Cr$_3$Ge (Pm$\bar{3}$n), -3% (001) biaxial strain by r²SCAN -> density 8.430 g/cm^3, average nearest-neighbor distance 2.290 Å, minimum first-shell distance around Cr 2.187 Å, longest Cr–neighbour distance in the first coordination sphere 2.799 Å, perpendicular strain ε$_⊥$ along the (001) normal 1.848 %; vs experiment: unstrained Cr3Ge (cubic, Pm-3n): density 7.68 g/cm³ (theoretical)
SrCuZn (P4/nmm) by r²SCAN -> density 5.101 g/cm^3, average nearest-neighbor distance 2.760 Å, unit-cell edge length a 4.379 Å, c 7.353 Å, average of the 4 shortest interatomic distances from the Cu site 2.526 Å
HfWS$_2$Te$_2$ (P$\bar{6}$m2) by r²SCAN+rVV10 -> density 7.929 g/cm^3, average nearest-neighbor distance 2.643 Å, unit-cell edge length a 3.528 Å, c 13.24 Å, average of the 6 shortest interatomic distances from the W site 2.723 Å
Y$_2$Rh$_2$In (Immm) by r²SCAN -> density 7.786 g/cm^3, average nearest-neighbor distance 2.777 Å, unit-cell edge length a 4.394 Å, unit-cell parameter b 5.889 Å, c 8.215 Å, average of the 10 shortest interatomic distances from the Rh site 2.945 Å
Ga$_2$Se$_2$S (Cm) by HSE06 -> density 4.072 g/cm^3, average nearest-neighbor distance 2.331 Å, unit-cell edge length a 16.95 Å, unit-cell parameter b 3.793 Å, c 9.069 Å, conventional unit cell angle β 112.8 degrees
AgAlS2 (P3m1) by r²SCAN -> density 4.515 g/cm^3, average nearest-neighbor distance 2.409 Å, unit-cell edge length a 3.513 Å, c 6.849 Å, minimum Ag–neighbor distance d$_{min}$ 2.420 Å; vs experiment: a = 3.5, c = 6.84 Å (diffraction); AgAlS2 (chalcopyrite, I-42d): density 3.94 g/cm³
SbBN$_2$ (P$\bar{4}$m2) by PBEsol -> density 6.444 g/cm^3, average nearest-neighbor distance 1.785 Å, unit-cell edge length a 2.822 Å, c 5.195 Å, average of the 4 shortest interatomic distances from the Sb site 2.300 Å
In$_3$GaNAs$_3$ (P3m1) by r²SCAN -> density 5.749 g/cm^3, average nearest-neighbor distance 2.400 Å, unit-cell edge length a 4.037 Å, c 13.37 Å, average of the 4 shortest interatomic distances from the N site 2.332 Å
BaSrGe (F-43m) by HSE06 -> density 4.041 g/cm^3, average nearest-neighbor distance 3.412 Å, unit-cell edge length a 7.879 Å, average of the 8 shortest interatomic distances from the Ge site 3.412 Å
MoNbCu$_3$Al$_3$ (P4mm) by r²SCAN -> density 6.719 g/cm^3, average nearest-neighbor distance 2.617 Å, unit-cell edge length a 3.771 Å, c 8.003 Å, average of the 12 shortest interatomic distances from the Mo site 2.730 Å
SnSTe (C2/m) by r²SCAN+rVV10 -> density 5.350 g/cm^3, average nearest-neighbor distance 2.708 Å, unit-cell edge length a 13.36 Å, unit-cell parameter b 3.873 Å, c 6.710 Å, conventional unit cell angle β 95.36 degrees
K$_3$In$_2$I$_5$ (C2/m) by PBEsol -> density 3.901 g/cm^3, average nearest-neighbor distance 3.451 Å, unit-cell edge length a 16.26 Å, unit-cell parameter b 4.906 Å, c 12.02 Å, conventional unit cell angle β 119.4 degrees
Ca$_3$PbF$_8$ (Pm$\bar{3}$m), +1.6% (001) biaxial strain by r²SCAN -> density 4.514 g/cm^3, average nearest-neighbor distance 2.407 Å, minimum first-shell distance around F 2.396 Å, longest F–neighbour distance in the first coordination sphere 2.932 Å, perpendicular strain ε$_⊥$ along the (001) normal -1.064 %
W$_3$TaGeSi$_7$ (P4mm) by PBEsol -> density 10.06 g/cm^3, average nearest-neighbor distance 2.611 Å, unit-cell edge length a 3.223 Å, c 15.91 Å, average of the 10 shortest interatomic distances from the Ta site 2.686 Å
TiHf3S5Se3 (P3m1) by rVV10 -> density 5.803 g/cm^3, average nearest-neighbor distance 2.585 Å, unit-cell edge length a 3.667 Å, c 24.10 Å, average of the 6 shortest interatomic distances from the Hf site 2.606 Å
LiScNiSi (F$\bar{4}$3m), +1.2% (001) biaxial strain by HSE06 -> density 4.334 g/cm^3, average nearest-neighbor distance 2.584 Å, minimum first-shell distance around Si 2.584 Å, longest Si–neighbour distance in the first coordination sphere 2.584 Å, perpendicular strain ε$_⊥$ along the (001) normal -0.853 %
LuScV2O8 (I-4) by HSE06 -> density 5.722 g/cm^3, average nearest-neighbor distance 1.802 Å, unit-cell edge length a 4.905 Å, c 10.85 Å, average distance from Lu to its 8 nearest neighbors 2.311 Å, average distance from Sc to its 8 nearest neighbors 2.255 Å
Mg3STe2 (Imm2) by r²SCAN -> density 3.366 g/cm^3, average nearest-neighbor distance 2.576 Å, unit-cell edge length a 4.379 Å, unit-cell parameter b 13.19 Å, c 6.153 Å, average of the 4 shortest interatomic distances from the Mg site 2.687 Å
HfSn$_2$S$_4$Se$_2$ (Cm) by r²SCAN+D3(BJ) -> density 5.375 g/cm^3, average nearest-neighbor distance 2.571 Å, unit-cell edge length a 19.33 Å, unit-cell parameter b 3.698 Å, c 6.068 Å, conventional unit cell angle β 90.66 degrees